Computed values

With EAM (force field), we obtain for TiCo2Al2 in R3m (-1% [0001] uniaxial strain) (remark: doubtful: it relaxed to a cell whose proportions differ from the given one's by over 8%) an energy relative to the unstrained structure of 0.704 meV per atom and a σ_uniaxial (tensile > 0) of -1.529 GPa.

Calculations on HfRh5 in Cmmm (-1.5% biaxial strain parallel to (100)) with GGA-PBEsol yield a mean atomic volume of 14.3 Å³ per atom.

With PET-OMat-S (machine-learned potential), we obtain for Ag2CuSn in P4/mmm (remark: without LO-TO splitting) a highest phonon wavenumber at q = 0 (without LO–TO splitting) of 151 cm-1.

Calculations on Ti4FeCo3 in I4/mmm (ordered, space group I4/mmm, 42% unlike pairs) with r²SCAN yield an average DOS within approximately ±0.4 eV of the Fermi level of 0.555 states/eV per atom, a degree of spin polarisation around EF of 60.48 % and a largest local magnetic moment (spin contribution) of 1.269 Bohr magnetons.

With N12, we obtain for ScNi2Si3 in I4/mmm (+2% uniaxial strain along [100]) a computed Eg of 0.00 eV.

Calculations on Rb3K2AgSb2 in R-3m with PET-OMAD-S (machine-learned potential) yield a ΔEf of -0.38 eV per atom.

Calculations on CdZnSnO4 in Pmma with r²SCAN yield a mean atomic volume of 12.9 Å³ per atom.

Calculations on Sc9In3N2 in P-3m1 with PET-MAD-S 1.6 (machine-learned potential) (remark: without LO-TO splitting) yield a highest phonon wavenumber at q = 0 (without LO–TO splitting) of 458 cm-1.

With SevenNet-l3i5 (machine-learned potential), we obtain for Hf4Fe3Rh in Pmmm a lowest Γ-point phonon frequency excluding acoustic modes (imaginary reported as negative) of 54.54 cm-1.

With GGA-PBEsol, we obtain for Mn14CrCo in P4/mmm (at 4 GPa) a mean atomic volume of 10.2 Å³ per atom.

With r²SCAN, we obtain for MgHg5S6 in R32 (lattice parameters set to MgHg5Se6 values) an average nearest-neighbor distance ⟨dNN⟩ of 2.618 Å and an average first-shell bond length around the S site of 2.677 Å.

With HSE, we obtain for Fe7Ni in Pmmm (-1.5% biaxial strain parallel to (001)) a computed Eg of 0.00 eV.

With PET-OMat-S+D3(BJ) (machine-learned potential), we obtain for Ga4Se3S in Cm (ordered, space group Cm, 44% unlike pairs) an energy measured from that of the Cm ordering with an unlike-pair fraction of 39% of -1.233 meV per atom.

With DFT-LDA, we obtain for Ru11Si5 in Pm-3m a computed Eg of 0.00 eV.

Calculations on Co2Cu4Al5In3 in C2 with r²SCAN yield an average DOS within approximately ±0.4 eV of the Fermi level of 0.338 states/eV per atom.

Calculations on C22H18Cl2N2Pd in P-1 (at a pressure of 2 GPa) with rVV10 yield a computed Eg of 2.30 eV.

With GGA-PBEsol, we obtain for BaAl2ZrO6 in P4/mmm a computed Eg of 1.70 eV.

With HSE06+D3, we obtain for C8H9NO in P-1 a mean atomic volume of 9.1 Å³ per atom. Measurements on C8H9NO (P-1) find a volume of 9.31 Å³/atom (153 K, diffraction).

Calculations on CaAg2S2 in I4_1/amd (lattice parameters set to SrAg2S2 values) with GGA-PBEsol yield a computed Eg^dir of 1.868 eV.

With GGA-PBEsol, we obtain for Hg5ZnS4TeSe in Pm a mean atomic volume of 26.3 Å³ per atom.

With HSE06+D3, we obtain for CS2 in P4_2/mnm (at a pressure of 4 GPa) a unit cell dimension a of 4.769 Å, a unit cell dimension c of 5.505 Å, a D_calc of 2.020 g/cm^3, an average nearest-neighbor distance ⟨dNN⟩ of 1.535 Å, a smallest first-neighbour distance of carbon of 1.535 Å and a distance from C to its farthest first-shell neighbor of 1.535 Å. In the lab, CS2 (Cmce) at ambient pressure shows a density of 1.554 g/cm³.

Calculations on La2PdAs2 in P6_3/mmc with PET-OMAD-S (machine-learned potential) yield a bulk modulus B of 79 GPa.

Calculations on FeB2 in P6/mmm with GGA-PBEsol yield a C12 of 234.3 GPa, a C13 of 229.2 GPa, a C33 of 342.1 GPa, a C44 of 146.0 GPa, a largest local magnetic moment (spin contribution) of 0.567 Bohr magnetons and a Poisson's ratio νH in the Hill approximation of 0.299.

Calculations on WCo2Zn in P4/mmm (-2.4% biaxial strain in the (001) plane, other dimensions held) with LAK yield an average DOS within approximately ±0.2 eV of the Fermi level of 0.548 states/eV per atom and a mean magnitude of the group velocity on the Fermi surface of 5.087 10⁵ m/s.